Q: What does PET-OMat-S (machine-learned potential) give for GePdY<sub>2</sub> (Amm2, orthorhombic)?
A: The formation enthalpy is -0.91 eV atom⁻¹.

Task: estimate the HSE06 result for Al<sub>2</sub>AsInP<sub>2</sub> (Cm, monoclinic) (in the InAl<sub>2</sub>P<sub>2</sub>Sb lattice).
Answer: calculated direct gap E<sub>g</sub>,dir 2.055 eV

Task: estimate the MACE-MPA-0 (machine-learned potential) result for Sc2CuAl3 (Cm).
Answer: lowest zone-centre optic mode frequency (negative when imaginary) 42.98 cm-1

Q: What does HSE06 give for AlAsBiP (P-4m2, tetragonal) (remark: without LO-TO splitting)?
A: The highest Γ-point phonon frequency is 367 cm-1.

Task: estimate the r2SCAN-L result for AgSc<sub>2</sub>Sn (Fm-3m, cubic).
Answer: formation enthalpy -0.44 eV atom⁻¹

Q: What does DD-r2SCANH give for Al<sub>2</sub>GaN<sub>2</sub>P (P2<sub>1</sub>, monoclinic)?
A: The calculated E<sub>gap</sub> is 4.01 eV.

Task: estimate the N12-SX result for InLa<sub>2</sub>Si (Fm-3m, cubic) (in the La<sub>2</sub>InGa lattice).
Answer: calculated E<sub>gap</sub> 0.00 eV

Task: estimate the r2SCAN+rVV10 result for 6R-I<sub>2</sub>Pb (R-3m, rhombohedral).
Answer: volume 42.8 Å3/atom
Measurements on it find a volume of 41.84 Å³/atom (diffraction).

Task: estimate the PET-OMAD-S (machine-learned potential) result for AlF<sub>2</sub>H (C2/c, monoclinic).
Answer: volume 10.6 Å3/atom

Q: What does PBEsol give for Hg<sub>3</sub>Se<sub>2</sub>Te (Pmm2, orthorhombic)?
A: The bulk modulus K is 48 GPa.

Q: What does PBEsol give for Hg2ZnSeTe2 (Imm2) (-1.2% uniaxial strain along [100])?
A: The E(ε) − E(0) is 0.642 meV atom⁻¹ and the σ (uniaxial, tension positive) is -0.568 GPa.

Q: What does r2SCAN give for Al<sub>5</sub>Si<sub>3</sub>Sr<sub>2</sub> (P-4m2, tetragonal)?
A: The volume is 21.1 Å3/atom.

Q: What does PET-OMAD-S+D3(BJ) (machine-learned potential) give for MgZn4O5 (R3m)?
A: The C44 is 32.42 GPa, the ν (Hill average) is 0.378, the longitudinal acoustic velocity (polycrystalline average) is 6.093 km s⁻¹, the polycrystalline transverse sound velocity is 2.703 km s⁻¹ and the elastic Debye temperature θ<sub>D</sub> is 401.1 K.

Q: What does PET-OMat-S (machine-learned potential) give for Al<sub>3</sub>As<sub>4</sub>GaIn<sub>2</sub>Sb<sub>2</sub> (Cm, monoclinic)?
A: The longitudinal acoustic velocity (polycrystalline average) is 4.368 km s⁻¹, the polycrystalline transverse sound velocity is 2.444 km s⁻¹ and the elastic Debye temperature θ<sub>D</sub> is 267.8 K.

Q: What does DD-PBE0 give for Cl<sub>6</sub>PtS<sub>2</sub> (P-1, triclinic) (6 GPa)?
A: The calculated E<sub>gap</sub> is 3.03 eV.

Task: estimate the OFR2 result for Se<sub>4</sub>SnTi (C2/m, monoclinic) ((100)-plane biaxial strain: +2.4%).
Answer: density of states within about 0.2 eV of the Fermi energy 0.347 states/eV per atom

Q: What does optB88-vdW give for Nb<sub>3</sub>Sb (Pm-3n, cubic)?
A: The calculated E<sub>gap</sub> is 0.00 eV.
As measured, it has a band gap of 0 eV (a metal, no gap).

Task: estimate the DD-RSH-CAM result for Cs2AgRhCl6 (P-3m1).
Answer: calculated direct gap E<sub>g</sub>,dir 5.191 eV

Q: What does HSE06 give for CSi<sub>7</sub> (I-42m, tetragonal)?
A: The calculated direct gap E<sub>g</sub>,dir is 0.982 eV.

Q: What does r2SCAN give for ZrO2 (P42/nmc) (+4.5% shear strain between [100] and [001])?
A: The calculated direct gap E<sub>g</sub>,dir is 4.729 eV.
As measured, ZrO2 (tetragonal, P42/nmc) has a smallest direct gap of 5.87 eV (film, nanostructure, 5 nm layers in Al2O3 nanolaminate, Al2O3 absorption subtracted, optical transmission and reflection).

Q: What does optB88-vdW give for AgCuFe2O4 (P-6m2)?
A: The magnetization M is 0.25 μB per atom.

Q: What does HISS+SOC give for Ta2P3 (P-6m2) (on the lattice of Mo2P3)?
A: The density of states within about 0.2 eV of the Fermi energy is 0.419 states/eV per atom.

Task: estimate the r2SCAN result for Hf<sub>4</sub>InN<sub>2</sub>Pt (P-6m2, hexagonal).
Answer: formation enthalpy -1.24 eV atom⁻¹

Task: estimate the r2SCAN+D4 result for FH<sub>3</sub>K<sub>2</sub>Mg (Immm, orthorhombic) (6 GPa).
Answer: static k value 5.7

Q: What does PET-OMat-S (machine-learned potential) give for GaIrNb (P-62m, hexagonal)?
A: The lowest zone-centre optic mode frequency (negative when imaginary) is 80.68 cm-1.

Task: estimate the HSE06 result for Al<sub>2</sub>S<sub>2</sub>Se<sub>2</sub>Sr (Cccm, orthorhombic).
Answer: calculated E<sub>gap</sub> 4.41 eV

Task: estimate the PBEsol result for AlInSb<sub>2</sub> (C222, orthorhombic) (remark: without LO-TO splitting).
Answer: highest Γ-point phonon frequency 261 cm-1

Task: estimate the PBEsol result for BaGe<sub>2</sub>YZn<sub>2</sub> (P-3m1, trigonal) (in the BaCaZn<sub>2</sub>Ge<sub>2</sub> lattice).
Answer: density of states within about 0.2 eV of the Fermi energy 0.659 states/eV per atom, unscreened plasma energy averaged over polarisation directions 3.201 eV, in-plane Drude plasma frequency 3.722 eV, ρ × λ (directional average) 19.06 10⁻¹⁶ Ω m² and basal-plane ρλ 14.35 10⁻¹⁶ Ω m²

Q: What does r2SCAN give for YPb2BiO6 (C2/m) (remark: without LO-TO splitting)?
A: The highest Γ-point phonon frequency is 664 cm-1.

Q: What does optB88-vdW give for ScAlO3 (R32) (remark: doubtful)?
A: The hole eff. mass (directional harmonic avg.) is 1.793 m₀.

Task: estimate the r2SCAN result for Mg4RhPd2Au (R-3m) (+2% uniaxial strain along [0001]).
Answer: lowest zone-centre optic mode frequency (negative when imaginary) 78.86 cm-1

Task: estimate the r2SCAN+SOC result for CCu<sub>2</sub>Ru<sub>2</sub>Y (P4/mmm, tetragonal).
Answer: volume 14.4 Å3/atom